First-principles data

## Ba3SiO in Pnma
HSE06 hybrid DFT results
calculated E_g (direct): 0.69 eV
calculated band gap with SOC: 0.70 eV
density ρ: 4.92 g/cc
energy relative to competing phases: -3 meV per atom
observed: band gap = 0.62 eV (orthorhombic inverse perovskite, ceramic, 300 K, diffuse reflectance)

## La2Mg2Zn2HfWO12 in P2/c
HSE06 hybrid DFT results
calculated E_g (direct): 3.84 eV

## Cs₃TiS₃ in Cmce, No. 64
HSE06 hybrid DFT results
calculated E_g (direct): 1.70 eV
calculated band gap with SOC: 1.70 eV

## LiSrCaMg₂AlN₄ in C2/m, No. 12
HSE06 hybrid DFT results
calculated E_g (direct): 2.73 eV

## LiMgB₃C₃ in P6₃22, No. 182
HSE06 hybrid DFT results
calculated E_g (direct): 1.70 eV

## AcSCl in R-3m, No. 166
r²SCAN+rVV10 results
calculated E_g (direct): 3.66 eV

## Tl₄TiO₄ in I-4, No. 82
HSE06 hybrid DFT results
calculated E_g (direct): 2.74 eV

## K2OsF6 in P-3m1
HSE06 hybrid DFT results
calculated E_g (direct): 2.31 eV

## N₂O₃ in P2₁2₁2₁, No. 19
HSE06+D3 results
calculated E_g (direct): 2.93 eV
density ρ: 1.67 g/cc
energy relative to competing phases: 169 meV per atom
observed: N2O3 (solid): density = 1.782 g/cm³ (78 K)

## Gd3As5O12 in I-43m
HSE06 hybrid DFT results
calculated E_g (direct): 4.67 eV

## Ca2PdSn(SO4)6 in R3
r²SCANh results
calculated E_g (direct): 2.64 eV
calculated band gap with SOC: 2.57 eV
density ρ: 3.06 g/cc
energy relative to competing phases: 14 meV per atom

## NaAsS₂ in C2/c, No. 15
r2SCAN meta-GGA results
calculated E_g (direct): 1.70 eV
observed: NaAsS2 (P21/c): band gap = 2.23 eV

## Sr₅As₂O₈ in Pmn2₁, No. 31
HSE06 hybrid DFT results
calculated E_g (direct): 4.29 eV
density ρ: 4.38 g/cc

## ordered GaSb₀.₇₅As₀.₂₅ in C2, No. 5
HSE06 hybrid DFT results
calculated E_g (direct): 0.91 eV
calculated band gap with SOC: 0.70 eV
observed: GaSb0.75As0.25 (alloy, F-43m): band gap = 0.68 eV (polycrystal, 300 K, optical)

## LiMgCdAlO₄ in Pc, No. 7
HSE06 hybrid DFT results
calculated E_g (direct): 4.39 eV

## LaNiN₃ in C2/m, No. 12
HSE06 hybrid DFT results
calculated E_g (direct): 1.50 eV

## KLi2NbS4 in I-42m
HSEsol results
calculated E_g (direct): 3.04 eV
density ρ: 2.47 g/cc
energy relative to competing phases: 61 meV per atom

## Sc₂Ga₄O₉ in P6₃/mcm, No. 193
HSE06 hybrid DFT results
calculated E_g (direct): 4.53 eV
calculated band gap with SOC: 4.53 eV

## Ba₇CuAl₁₇Se₃₂ in P1, No. 1
HSE06 hybrid DFT results
calculated E_g (direct): 2.82 eV
calculated band gap with SOC: 2.76 eV

## Sc6SeO12 in R-3
HSE06 hybrid DFT results
calculated E_g (direct): 4.55 eV
calculated band gap with SOC: 4.55 eV

## ZnSnS₂ in Pnma, No. 62
HSE06+D3 results
calculated E_g (direct): 2.60 eV
calculated band gap with SOC: 2.12 eV
density ρ: 4.78 g/cc
energy relative to competing phases: 55 meV per atom

## hexagonal La₂O₃ in P-3m1, No. 164
HSE06 hybrid DFT results
calculated E_g (direct): 5.40 eV
calculated band gap with SOC: 5.26 eV
density ρ: 6.62 g/cc
energy relative to competing phases: 19 meV per atom
observed: band gap = 5.4 eV (single crystal, optical absorption edge), density = 6.48 g/cm³ (hexagonal, X-ray cell dimensions); La2O3 (C-form, Ia-3): optical gap = 5.6 eV (film, onset of strong absorption, UV absorption edge)

## GaAlS3 in Cc
HSE06 hybrid DFT results
calculated E_g (direct): 3.40 eV

## BaBe₄SnO₇ in P6₃mc, No. 186
HSE06 hybrid DFT results
calculated E_g (direct): 6.29 eV
calculated band gap with SOC: 6.19 eV

## Sc₂Sn₃Br₁₂ in Ia-3d, No. 230
HSE06 hybrid DFT results
calculated E_g (direct): 3.51 eV
calculated band gap with SOC: 3.28 eV

## LuYO3 in P63/mmc
HSE06 hybrid DFT results
calculated E_g (direct): 4.83 eV

## Zn₄TeO₇ in F-43m, No. 216
HSE06 hybrid DFT results
calculated E_g (direct): 1.56 eV
calculated band gap with SOC: 1.52 eV

## BiAsTe₃ in C2/m, No. 12
r²SCAN+U+rVV10 results
calculated E_g (direct): 0.71 eV

## Na₂Si₄O₉ in P6₃/m, No. 176
HSE06 hybrid DFT results
calculated E_g (direct): 6.53 eV

## HfGe3O8 in P-3m1
DFT (PBEsol) results
calculated E_g (direct): 3.46 eV

## LaYTeO₆ in P2₁2₁2₁, No. 19
HSE06 hybrid DFT results
calculated E_g (direct): 5.00 eV

## Si₃C₃H₄ in Imm2, No. 44
HSE06 hybrid DFT results
calculated E_g (direct): 3.51 eV